Within PBEsol, InGa2PAs2 [P3m1] is found to have an enthalpy of formation of -0.26 eV atom⁻¹. vacancy-ordered double perovskite rubidium hexachlorostannate(IV) (+1.5% strain applied along the [110] axis) was studied in AM05, where its calculated minimum vertical band gap equals 2.295 eV. When unstrained Rb2SnCl6 (Fm-3m) is measured, the optical gap is 4.42 eV (powder, diffuse reflectance).